Computed values

CsGeBiI6 (P-31c, No. 163) was studied in GGA-PBEsol, where its formation energy equals -0.85 eV per atom. Within HSE, Zn2Pb2AsP2Sb (P1) (remark: doubtful: it includes the strain energy of another functional's geometry) is found to have a formation energy of -0.03 eV per atom. MnRuBr6 (C2/m, No. 12) (-2.4% biaxial strain in (010), no Poisson relaxation) was studied in rev-vdW-DF2, where its density of states within about 0.2 eV of the Fermi level equals 0.767 states/eV per atom, its spin polarisation near the Fermi level equals -12.86 %, its largest spin moment on one atom equals 3.797 μB, its energy relative to the unstrained cell equals 7.365 meV/atom and its mean in-plane stress, positive in tension equals -1.938 GPa. CdZr3C2 (P63/mmc, No. 194) was studied in PET-OMat-S (machine-learned potential), where its volume equals 16.7 Å³ per atom. Within SevenNet-l3i5 (machine-learned potential), Ba3Ga4Ge2 (C2/m, No. 12) is found to have a lowest optical phonon at the zone centre (negative if imaginary) of 20.96 cm⁻¹. Within r²SCAN, layered perovskite Sr2MoO4 (I4/mmm, No. 139) is found to have a volume of 14.1 Å³ per atom. Li2Ga2Se3Te (C2, No. 5) (lattice fixed to that of Li2Ga2S3Te) was studied in SevenNet-0 (machine-learned potential), where its shear modulus (Hill average) equals 10.41 GPa, its Young's modulus (Hill average) equals 29.32 GPa, its Poisson's ratio (Hill average) equals 0.409, its longitudinal speed of sound in a polycrystal equals 3.765 km/s, its transverse speed of sound in a polycrystal equals 1.481 km/s and its elastic Debye temperature equals 176.6 K. Zr2VSi2 (P4/mbm, No. 127) was studied in SCAN+rVV10, where its reflectance at 589 nm equals 50.08 %, its refractive index at 589 nm equals 3.195, its extinction coefficient at 589 nm equals 2.829, its refractive index at 193 nm equals 2.321 and its extinction coefficient at 193 nm equals 2.378. Hf4Co2NiPd (Pmm2) was studied in PET-OMat-S (machine-learned potential), where its formation energy equals -0.49 eV per atom. NbFeBC (P4/nmm) was studied in HSE, where its density of states within about 0.2 eV of the Fermi level equals 0.208 states/eV per atom, its spin polarisation near the Fermi level equals 2.34 % and its largest spin moment on one atom equals 2.426 μB. Within GGA-PBEsol, NaIn4I5 (R-3m, No. 166) is found to have a mean electron effective mass of 0.38 electron masses. Within vdW-DF2, Sc2Te3 (Fddd, No. 70) (under biaxial strain of +1% in the (100) plane) is found to have an energy relative to the unstrained cell of 1.215 meV/atom and a mean in-plane stress, positive in tension of 0.655 GPa. Within GGA-PBEsol, TiMoMn4 (F-43m, No. 216) (under biaxial strain of +1.6% in the (001) plane) is found to have a volume of 12.3 Å³ per atom. Within TM, Ta3WAs4 (Pm, No. 6) (remark: doubtful: it includes the strain energy of another functional's geometry) is found to have an energy relative to the Cc order of -1.666 meV/atom. Within GGA-PBEsol, Li4NCl (R-3m, No. 166) (under biaxial strain of +1.5% in the (10-10) plane) (remark: without LO-TO splitting) is found to have a highest zone-center phonon frequency of 600 cm⁻¹. VSn2S4Se2 (Cm, No. 8) (NM calculation) was studied in r²SCAN+D3(BJ), where its volume equals 22.8 Å³ per atom. Within SevenNet-0 (machine-learned potential), IrAuF6 (R-3, No. 148) (remark: doubtful: it relaxed to a cell whose proportions differ from the given one's by over 8%) is found to have a bulk modulus of 12 GPa. SiCN2 (Pmn21, No. 31) was studied in PBEsol+D3(BJ), where its calculated band gap equals 1.52 eV. ZrNiSb (Cmcm, No. 63) was studied in rev-vdW-DF2, where its volume equals 20.6 Å³ per atom. Pd4Co5Ni (P-6m2, No. 187) was studied in GGA-PBEsol, where its density of states within about 0.2 eV of the Fermi level equals 1.040 states/eV per atom, its spin polarisation near the Fermi level equals -65.10 % and its largest spin moment on one atom equals 1.848 μB. Within HSE12s, Sr2InBiO2Te3 (Cm) is found to have a calculated smallest direct gap of 1.128 eV. Sc4P2SbAsO16 (Immm, No. 71) (+1.2% uniaxial deformation along [010]) was studied in SevenNet-l3i5 (machine-learned potential), where its volume equals 10.7 Å³ per atom. Co5PtPdNi3 (Amm2) was studied in EAM (force field), where its bulk modulus equals 181 GPa. MnFeCo16 (C2/m, No. 12) was studied in HSE, where its net magnetic moment equals 2.05 μB per atom. Within HSE, TaTiPtSe6 (Cm, No. 8) is found to have a calculated band gap of 0.00 eV. In experiments on C10H8N6 (P21) at ambient pressure, the volume is 9.85 Å³/atom (296 K, diffraction). Within PET-OMat-S+D3(BJ) (machine-learned potential), C10H8N6 (P21, No. 4) (under an applied pressure of 1 GPa) (remark: doubtful: it relaxed to a cell whose proportions differ from the given one's by over 8%) is found to have a volume of 9.8 Å³ per atom. As measured, NbS2 (phase not stated) has a formation enthalpy of -356 kJ/mol (298.15 K). Within r²SCAN, 3R-NbS2 (R3m, No. 160) (remark: doubtful: it includes the strain energy of another functional's geometry) is found to have a formation energy of -1.21 eV per atom. YHfNO2 (I212121, No. 24) was studied in GGA-PBEsol, where its volume equals 12.8 Å³ per atom. Within PET-MAD-S 1.6 (machine-learned potential), Ru4CuGa5 (P4/mmm, No. 123) is found to have a shear modulus (Hill average) of 76.05 GPa, a Young's modulus (Hill average) of 198.2 GPa, an elastic constant C11 of 260.1 GPa, an elastic constant C12 of 124.0 GPa, an elastic constant C13 of 115.2 GPa and an elastic constant C33 of 277.7 GPa. Pb4Po3Te (Pm-3m) was studied in GGA-PBEsol, where its lowest optical phonon at the zone centre (negative if imaginary) equals 11.26 cm⁻¹. Within PET-OMat-S (machine-learned potential), PtTiGeSi (P4mm, No. 99) is found to have an elastic constant C44 of 64.94 GPa and a Poisson's ratio (Hill average) of 0.402. In5NAs2Sb2 (R3m, No. 160) was studied in MS1, where its density of states within about 0.2 eV of the Fermi level equals 0.143 states/eV per atom.